DFT results

Measurements on Fe2BiLaO6 (orthorhombic perovskite, Pnma) find a band gap of 2.17 eV (ceramic, UV-Vis-NIR diffuse reflectance). We ran PBE on Fe2BiLaO6 (space group R3, no. 146) (remark: doubtful) and found that its computed direct band gap is 0.959 eV.
We ran PBE on NbAlPb2O6 (space group P4/mmm, no. 123) and found that its computed direct band gap is 0.933 eV.
We ran PBEsol0 on ordered CsI0.5Br0.5 (space group Fm-3m, no. 225) (biaxially strained by +0.8% in the (001) plane) and found that its computed direct band gap is 5.781 eV.
We ran mBJ on ordered Mg0.25Cd0.75S (space group R3m, no. 160) and found that its computed direct band gap is 2.897 eV.
Experimentally, unstrained SiC (3C, F-43m) has a smallest direct gap of 5.8 eV (X5v-X1c critical point transition, assigned with band calculation, reflectivity). We ran PBE+D3(BJ) on 8H-silicon carbide (space group P63mc, no. 186) (biaxially strained by +1.5% in the (0001) plane) and found that its computed direct band gap is 3.101 eV.
We ran HSE06@PBE on In3P2As (space group Cm, no. 8) (biaxially strained by -1% in the (001) plane) and found that its computed direct band gap is 0.958 eV.
When SbInSe2Te (space group R3m, no. 160) is calculated with LDA (VWN) (remark: doubtful: the gap is so narrow that the bands may be crossed or inverted), the computed direct band gap is 0.262 eV.
As measured, Sr2CaWO6 (double perovskite, P21/c) at ambient pressure has a band gap of 3.51 eV (powder, optical gap quoted from earlier work). We ran HSE06@PBE on Sr2CaWO6 (space group Fm-3m) (at 8 GPa) and found that its computed direct band gap is 4.819 eV.
When TiZrBa2O6 (space group Fm-3m, no. 225) (-1.5% strain applied along the [111] axis) is calculated with RPBE, the computed direct band gap is 2.366 eV.
Measurements on unstrained Cs2O (R-3m) find a smallest direct gap of 2.2 eV (powder, 4.2 K, optical absorption). We ran PBE0@PBE on caesium oxide (Cs2O) (space group R-3m, no. 166) (shear strain of +3% between the [0001] and [1-100] directions) and found that its computed direct band gap is 3.040 eV.
We ran HSE06 on CsCuO2 (space group Cmcm) (+1.5% biaxial strain in the (001) plane) and found that its computed direct band gap is 3.227 eV.
We ran PW91 on GaNaSe2 (space group I4/mcm, no. 140) and found that its computed direct band gap is 1.681 eV.
When SnSi4Ge5 (space group I-4m2) (-1.5% biaxial strain in the (001) plane) is calculated with PBE, the computed direct band gap is 0.313 eV.
When GaS (P63/mmc) is measured, the smallest direct gap is 2.92 eV (modulated reflectance at room temperature). We ran HSE06@PBE on beta-GaS (space group P63/mmc) (started as P63/mmc) and found that its computed direct band gap is 2.542 eV.
When Sc2Ge2Te5 (space group P-3m1) is calculated with rVV10, the computed direct band gap is 0.790 eV.
We ran RPBE on Al3In2P2As3 (space group R3m, no. 160) (biaxially strained by -1% in the (11-20) plane) and found that its computed direct band gap is 0.778 eV.